crystal, symmetry, system, method, volume [Å³ per atom], lab value
Pb1 Pd5, R32, -, SCAN+rVV10, 15.9, -
Co1 Zn1 Zr1, Cmcm, -, LDA, 14.5, -
RbCuC2, P42/mmc, -, MS1, 26.0, volume = 25.13 Å³/atom (diffraction)
Cu1 Pt3 Sr2, R3̄m, -, vdW-DF3-opt2, 19.3, -
K2AlF6, P-3m1, -, LDA, 12.5, -
Mg2 O3 Zn1, P6̄m2, -, rigid-ion Morse (force field), 11.1, -
As1 In1 Se1 Zn1, R3m, -, r²SCAN, 25.8, -
ordered Sn₀.₁₂₅Ge₀.₁₂₅Si₀.₇₅, Pmm2, at 2 GPa, HSE, 21.5, -
HfCuSn, F-43m, -, GGA-PBEsol, 19.1, -
ordered Mg₀.₅Cd₀.₂₅Zn₀.₂₅O, I4̄2m, +0.8% biaxial strain in the (001) plane, GGA-PBEsol, 12.8, -
AlGaNP, P1, -, HSE06+D3(BJ), 14.8, -
Ag1 Cd1 Mg2 Sn4 Sr2, C222, -, r²SCAN, 27.3, -